orthorhombic AuTe2Cl (space group Cmcm, orthorhombic), +1% uniaxial strain along [100] by PET-OMat-S (machine-learned potential) => volume 28.4 Å³ per atom [expt.: unstrained AuTe2Cl (Cmcm): volume = 26.16 Å³/atom (diffraction)]